LDA predicts that BaCoF4 (Cmc21) has a ΔEf of -2.94 eV per atom.
HSEsol predicts that rhombohedral potassium iodate (R3m, no. 160) has a ΔEf of -0.92 eV per atom. In the lab, KIO3 (P1) shows a formation enthalpy of -508.4 kJ/mol (298 K).
PBE0 gives rock salt thulium(II) telluride (valence configuration includes 4f) a ΔEf of -1.82 eV per atom.
r2SCAN+rVV10 gives CdI2-type vanadium dichloride a ΔEf of -1.77 eV per atom. In the lab, VCl2 (P-3m1) shows a formation enthalpy of -462 kJ/mol, or -1.6 eV/atom.
PBE predicts that the barium tin sulfide BaSnS2 (P2_1/c, no. 14) has a ΔEf of -1.33 eV per atom.
r²SCAN predicts that half-Heusler BiGdPd has a ΔEf of -1.02 eV per atom.
r2SCAN+rVV10 gives BST 50/50 (Fm-3m, no. 225) a ΔEf of -3.50 eV per atom.
r2SCAN+D4 gives Ba6BiB3S12 (P21/c) a ΔEf of -1.66 eV per atom.
optB88-vdW predicts that BaMn2P2 (I4/mmm) has a ΔEf of -0.85 eV per atom.
HSE06 gives c-trizirconium tetranitride (I-43d, no. 220) a ΔEf of -1.63 eV per atom.
rVV10 gives V4O7 (P-1) a ΔEf of -2.54 eV per atom. In experiments on V4O7 (P-1), the formation enthalpy is -631 kcal/mol (298 K).
r2SCAN-L predicts that rock-salt HfC (Fm-3m) has a ΔEf of -1.01 eV per atom. Measurements on it find a formation enthalpy of -208 kJ/mol, or -1.078 eV/atom (298 K).
revPBE predicts that EuGa2Se4 (Fddd) has a ΔEf of -1.00 eV per atom.
r²SCAN gives Heusler Ru2MnSi (Fm-3m) a ΔEf of -0.57 eV per atom.
AM05 gives A15 Cr3Ga a ΔEf of -0.10 eV per atom. In experiments on Cr3Ga (Pm-3n), the formation enthalpy is -47.1 kJ/mol, or -0.122 eV per atom (give or take 0.019, by high-temperature direct synthesis calorimetry).
PBEsol gives B2 thallous chloride a ΔEf of -0.96 eV per atom. Experimentally, it has a formation enthalpy of -49.37 kcal/mol (298 K).
HSE06 predicts that the thulium cadmium sulfide Tm2CdS4 (Fd-3m, no. 227) has a ΔEf of -1.89 eV per atom.
PBE0 predicts that potassium tetrahydroborate (P4_2/nmc, no. 137) has a ΔEf of -0.42 eV per atom. In the lab, KBH4 (Fm-3m) shows a formation enthalpy of -54.2 kcal/mol (298 K).
r²SCAN predicts that HgF2 (Fm-3m) has a ΔEf of -1.61 eV per atom. In the lab, HgF2 (Fm-3m) shows a formation enthalpy of -405 kJ/mol (298 K).
r2SCAN+D3 gives tetragonal AuBr3Cs perovskite (I4/mmm, no. 139) a ΔEf of -1.03 eV per atom.
r2SCANh predicts that CsCl-type HfRh has a ΔEf of -0.95 eV per atom. Experimentally, HfRh (Pm-3m) has a formation enthalpy of -191.6 kJ/mol, or -0.9929 eV/atom (experimental value quoted from Topor and Kleppa).
HSEsol gives ferric oxychloride (Pmmn, no. 59) a ΔEf of -1.50 eV per atom. In the lab, it shows a formation enthalpy of -1.411 eV/atom (rhombic, 298 K).
BLYP predicts that defect chalcopyrite zinc gallium sulfide has a ΔEf of -0.76 eV per atom.
OFR2 predicts that CdCu2S4Si (Pmn2_1, no. 31) has a ΔEf of -0.56 eV per atom.
rev-vdW-DF2 predicts that skutterudite P12PrRu4 has a ΔEf of -0.69 eV per atom.
PBE0 predicts that copper(II) metaborate (I-42d, no. 122) has a ΔEf of -2.07 eV per atom.
rev-vdW-DF2 predicts that CdCuO6Se2 (P2_1/c, no. 14) has a ΔEf of -0.91 eV per atom.
r2SCAN+rVV10 gives chromium monoarsenide (Pnma, no. 62) a ΔEf of -0.41 eV per atom.
PBE gives SrGa2S4 (Fddd) a ΔEf of -1.19 eV per atom.
vdW-DF-cx predicts that brucite magnesium dihydroxide (P-3m1, no. 164) has a ΔEf of -1.78 eV per atom. As measured, Mg(OH)2 (P-3m1) has a formation enthalpy of -925 kJ/mol, or -1.92 eV/atom (298 K).
r2SCAN0 gives cubic silicon diphosphate (Pa-3, no. 205) a ΔEf of -2.55 eV per atom.
AM05 gives the thallium mercury selenide Tl2Hg3Se4 (C2/c, no. 15) a ΔEf of -0.26 eV per atom.